| compound | space group | system | functional | result | expt. |
|---|---|---|---|---|---|
| Al3PAsSb | P3m1 | under biaxial strain of +1.6% in the (11-20) plane | GGA-PBEsol | average volume per atom 24.6 Å³/atom | - |
| ZrPt2Se5Te | Cm | - | r2SCAN+D3(BJ) | enthalpy of formation -0.71 eV atom⁻¹ | - |
| Hg3ZnSe4 | R3m | under biaxial strain of -1% in the (11-20) plane | r²SCAN | elastic strain energy 1.376 meV atom⁻¹; mean in-plane stress (negative in compression) -0.797 GPa | - |
| Hf2TiS3Se2Te | Cm | - | TM | D(E) averaged from about 0.4 eV below to about 0.4 eV above EF 0.295 states/eV per atom | - |
| delafossite RhPdO2 | - | - | GGA-PBEsol | basal-plane resistivity due to electron-phonon scattering at room temperature 6.788 uOhm cm; ρph(300 K) along c 943.3 uOhm cm; electron-phonon coupling parameter 0.097; 300 K electron mean free path 25.77 nm | resistivity = 10 μΩ cm (in the basal plane, 300 K, ion-beam-patterned bar) |
| Ga5AlSb6 | P31m | - | HSEsol | theoretical band gap 0.67 eV | - |
| MgZn4S3Te2 | I-4m2 | - | PET-OMat-S (machine-learned potential) | C44 9.92 GPa; isotropic Poisson ratio (VRH) 0.367; polycrystalline longitudinal elastic wave velocity vl 4.139 km s⁻¹; vt (polycrystal) 1.899 km s⁻¹; Debye temperature from elastic constants 219.5 K | - |
| 2H-gold | - | - | optB86b-vdW | D(E) averaged from about 0.2 eV below to about 0.2 eV above EF 0.306 states/eV per atom; average band velocity magnitude at EF 12.42 10⁵ m/s | - |
| CaEuPdPtGe6 | Amm2 | - | r²SCAN | enthalpy of formation -0.60 eV atom⁻¹ | - |
| BaZnAsH | P3m1 | - | GGA-PBEsol | B0 53 GPa | - |
| tin monocarbide | P4_2/mnm | uniaxial strain ε = -0.5% along [001] | GGA-PBEsol | elastic strain energy 0.318 meV atom⁻¹; σ_uniaxial (tensile > 0) -1.222 GPa | - |
| ruthenium tetraoxide | I-42m | under 6 GPa | LDA | lowest q = 0 optical phonon frequency ν_opt (minus sign if imaginary) 168.7 cm⁻¹ | - |
| Mg2Cd4Se5Te | P3m1 | - | r²SCAN | lowest q = 0 optical phonon frequency ν_opt (minus sign if imaginary) 21.13 cm⁻¹ | - |
| Mg2LuZn4 | I4/mmm | - | r2SCAN+rVV10+SOC | D(E) averaged from about 0.2 eV below to about 0.2 eV above EF 0.302 states/eV per atom | - |
| AlBN2 | P-4m2 | at 10 GPa | B1WC | theoretical direct gap Eg,dir 4.316 eV | - |
| Sr3MgAg2 | P4/mmm | - | r2SCAN+SOC | average volume per atom 32.0 Å³/atom | - |